Au substituting for Ti in anti-CdI2-type Ti2O (space group P-3m1) (25% Au) was studied in r2SCAN, where its lattice constant a equals 3.004 Å, its lattice constant c equals 5.350 Å, its mean distance from the doped site to its 3 nearest neighbours equals 2.730 Å and its change in volume per atom equals 15.15 %. Within r2SCAN, Mg-site La (La_Mg) (site 2 of 2) in Mg₃CdZn₂O₆ (space group P-4m2) (1 of 12 replaced) is found to have a lattice constant a of 3.354 Å, a lattice constant c of 13.77 Å, a mean distance from the doped site to its 4 nearest neighbours of 2.246 Å and a change in volume per atom of 3.356 %. Within PBEsol, Co₂NiAl (space group I-4m2) is found to have a lattice constant a of 3.626 Å and a lattice constant c of 6.655 Å. Within HSE06, CsNbP₂O₈ (space group C2/m) is found to have a lattice constant a of 8.853 Å, a lattice constant b of 5.235 Å and a lattice constant c of 9.029 Å. Nb₈Ir (space group Fmmm) was studied in r2SCAN, where its lattice constant a equals 4.614 Å, its lattice constant b equals 9.827 Å, its lattice constant c equals 13.83 Å, its density equals 9.910 g/cm³, its mean distance to the nearest neighbour equals 2.792 Å and its shortest distance between two atoms equals 2.782 Å. Ru-site Zn (Zn_Ru) in Ca₂Ru₂O₇ (space group I4₁/amd) (1 of 8 replaced) was studied in r2SCAN, where its lattice constant a equals 7.194 Å, its lattice constant c equals 10.16 Å, its mean distance from the doped site to its 6 nearest neighbours equals 2.019 Å and its change in volume per atom equals 0.221 %. Au substituting for Ag (site 2 of 2) in Ag2CuPTe4 (space group I-4) (1 in 8) was studied in r2SCAN, where its lattice constant a equals 6.286 Å, its lattice constant c equals 11.60 Å, its mean distance from the doped site to its 4 nearest neighbours equals 2.775 Å and its change in volume per atom equals -0.296 %. Hf-site Nb (Nb_Hf) (site 2 of 3) in Hf₃ZrS₇Se (space group Pm) (1 of 6 replaced) was studied in r2SCAN+D3(BJ), where its lattice constant a equals 6.287 Å, its lattice constant b equals 3.632 Å, its lattice constant c equals 11.82 Å, its mean distance from the doped site to its 6 nearest neighbours equals 2.509 Å and its change in volume per atom equals -1.740 %. Li substituting for Nb in NbRu2Al (space group Fm-3m) (25% Li) was studied in r2SCAN, where its lattice constant a equals 6.095 Å, its mean distance from the doped site to its 8 nearest neighbours equals 2.614 Å and its change in volume per atom equals -2.853 %. In7GaAsSb7 (space group Cm) was studied in PBEsol, where its lattice constant a equals 7.867 Å, its lattice constant b equals 4.542 Å and its lattice constant c equals 29.73 Å. B-site Sn (Sn_B) in AlBAs₂ (space group P-4m2) (1 of 8 replaced) was studied in r2SCAN, where its lattice constant a equals 3.757 Å, its lattice constant c equals 10.71 Å, its mean distance from the doped site to its 4 nearest neighbours equals 2.559 Å and its change in volume per atom equals 4.704 %. nickel monoaluminide (space group I4₁/amd) was studied in r2SCAN, where its lattice constant a equals 3.469 Å and its lattice constant c equals 7.893 Å. Within r2SCAN, Ca₄Bi₆O₁₃ (space group Amm2) is found to have a lattice constant a of 7.225 Å, a lattice constant b of 17.48 Å and a lattice constant c of 5.936 Å. In experiments on Ca4Bi6O13 (Amm2), a = 7.231 Å (powder X-ray diffraction, on the paper's own axes). Within r2SCAN, Sn-site Al (Al_Sn) in HfSnO₄ (space group Cmmm) (1 of 8 replaced) is found to have a lattice constant a of 6.755 Å, a lattice constant b of 6.803 Å, a lattice constant c of 3.183 Å, a mean distance from the doped site to its 6 nearest neighbours of 1.965 Å and a change in volume per atom of -1.340 %. Rh₅PtAl₆ (space group C2/m) was studied in r2SCAN, where its lattice constant a equals 4.143 Å, its lattice constant b equals 12.42 Å and its lattice constant c equals 6.258 Å. Within r2SCAN, Te substituting for Ge in B20 RuGe (space group P213) (1 in 16) is found to have a lattice constant a of 4.887 Å, a mean distance from the doped site to its 13 nearest neighbours of 2.880 Å and a change in volume per atom of 2.054 %. Within r2SCAN, Hf-site Nb (Nb_Hf) in HfZr₂MoN₄ (space group P3m1) (1 of 4 replaced) is found to have a lattice constant a of 3.078 Å, a lattice constant c of 11.05 Å, a mean distance from the doped site to its 6 nearest neighbours of 2.254 Å and a change in volume per atom of -0.567 %. Within r2SCAN, Ti₂Ir₃Pt₃ (space group Pmmm) is found to have a lattice constant a of 3.877 Å, a lattice constant b of 3.925 Å and a lattice constant c of 7.668 Å. SrPd₂Zn (space group C2/m) was studied in r2SCAN, where its lattice constant a equals 9.838 Å, its lattice constant b equals 5.680 Å and its lattice constant c equals 8.883 Å. Ti₃Co₄Ag (space group C2/m) was studied in PBEsol, where its lattice constant a equals 7.174 Å, its lattice constant b equals 4.149 Å, its lattice constant c equals 7.184 Å, its density equals 8.017 g/cm³, its mean distance to the nearest neighbour equals 2.439 Å and its mean distance from Ti to its 8 nearest neighbours equals 2.520 Å. ScNi2Cu4 (space group I4/mmm) was studied in r2SCAN, where its lattice constant a equals 6.099 Å, its lattice constant c equals 4.722 Å, its density equals 7.875 g/cm³, its mean distance to the nearest neighbour equals 2.416 Å and its shortest distance between two atoms equals 2.361 Å. Within r2SCAN, V substituting for Ti in TiCu5 (space group F-43m) (1 in 4) is found to have a lattice constant a of 6.701 Å, a mean distance from the doped site to its 16 nearest neighbours of 2.811 Å and a change in volume per atom of 0.008 %. MnPtNi₂ (space group P4/mmm) was studied in r2SCAN, where its lattice constant a equals 3.698 Å and its lattice constant c equals 3.681 Å. Within r2SCAN, β-plumbic oxide (space group P4₂/mnm) is found to have a lattice constant a of 4.985 Å and a lattice constant c of 3.405 Å. Experimentally, PbO2 (P42/mnm) has a = 4.93, c = 3.37 Å (rutile).